Calculated properties

At the r2SCAN meta-GGA level, LaPb₃Se₄ (Cmmm, orthorhombic) shows a heat of formation of -1.0 eV per atom. According to MACE-MPA-0+D3(BJ) (machine-learned potential), Ac2Y4O8IBr (I4/mmm) has a heat of formation of -3.3 eV per atom. At the HSE06 hybrid DFT level, MgCu2SiS4 (Pmn21) shows a calculated band gap of 3.1 eV. Measurements on it find a band gap of 3.2 eV (powder, UV/Vis/NIR diffuse reflectance). According to r2SCAN+D3(BJ), ScIn2S4 (R-3m) has a calculated band gap of 0.0 eV. According to MACE-MPA-0 (machine-learned potential), cubic Al₃Ti has a cell volume per atom of 16 Å3/atom. According to DFT (PBEsol), ordered Al₀.₇₅Ga₀.₂₅N (P3m1, trigonal) has a min. optical phonon freq. at Γ (imag. as negative) of 129.7 cm⁻¹. At the PET-OMat-S (machine-learned potential) level, Mg₄Au₃ (I4/mmm, tetragonal) shows a heat of formation of -0.5 eV per atom. According to DFT (PBEsol), Mn₂CaP₂ (I4/mmm, tetragonal) (biaxially strained by +1% in the (001) plane) has an energy difference ΔE with respect to the unstrained lattice of 2.400 meV/atom and a direction-averaged in-plane stress σip (positive for tension) of 2.398 GPa.